compound & space group & system & theory & computed bandgap energy [eV] & experiment \\
\hline
B$_{2}$NP & P$\bar{4}$m2 & +2.4% biaxial strain in the (001) plane & GW (G0W0@PBE) & 1.31 & - \\
Mg$_{3}$Zr & P4/mmm & - & rSCAN & 0.00 & - \\
Sc$_{2}$SbAs & R$\bar{3}$m & - & optB88-vdW & 0.00 & - \\
WPd$_{2}$ & Immm & +3% biaxial strain in the (001) plane & HSE06 & 0.00 & - \\
LaCoRh & Imma & on the lattice of LaIrRh & HISS & 0.00 & - \\
Cd$_{5}$HgZn$_{2}$S$_{8}$ & P3m1 & on the lattice of Cd5HgZn2Se8 & DD-PBE0 & 1.54 & - \\
Au$_{2}$InScSe$_{3}$S & P1 & - & HSE12s & 1.74 & - \\
SrCaAg$_{2}$P$_{2}$ & P$\bar{3}$m1 & - & HSE06 & 0.86 & - \\
Sc$_{3}$RhZn$_{2}$ & P4/mmm & - & HISS+SOC & 0.00 & - \\
InAlTe$_{2}$ & Cc & - & HSE06 & 0.52 & - \\
Ti$_{3}$SnO$_{8}$ & C222 & - & CAM-B3LYP & 7.03 & - \\
V$_{6}$RuPd & Pm$\bar{3}$ & - & r2SCAN & 0.00 & - \\
LiO & P4$_{2}$/mnm & -1.6% uniaxial strain along [100] & HSE06 & 5.54 & unstrained LiO (P63/mmc): optical gap 3.0 eV (powder, 295 K, UV/Vis diffuse reflectance) \\
Co3Pt3Ni2 & Fmmm & - & r2SCAN & 0.00 & - \\
CsRbNa2Ti2O6 & Amm2 & - & SCAN & 4.03 & - \\
Pd$_{4}$Ag$_{3}$Au & R$\bar{3}$m & - & PBEsol & 0.00 & - \\
WTa$_{2}$S$_{5}$Te & Cm & - & r²SCAN+D3(BJ) & 0.00 & - \\
PdPt2Al3 & P4/mmm & - & rev-vdW-DF2 & 0.00 & - \\
Mg2In3AlO8 & R-3m & - & PBE0 & 4.49 & - \\
In$_{3}$AlP$_{4}$ & R3m & on the lattice of In3AlAs4 & r2SCAN & 0.87 & In3AlP4 (alloy, P63mc): band gap 2.05 eV (nanostructure, 300 K, cathodoluminescence) \\
B$_{4}$PAsSb$_{2}$ & I$\bar{4}$2m & - & HSE12 & 1.52 & - \\
Na$_{2}$PbHgCl$_{6}$ & R3 & -0.75% uniaxial strain along [1-100] & SOGGA & 2.25 & - \\
Ta2VN3 & P-62c & - & HSE06 & 0.00 & - \\
Be2Cd3STe4 & Imm2 & - & r2SCAN & 1.43 & - \\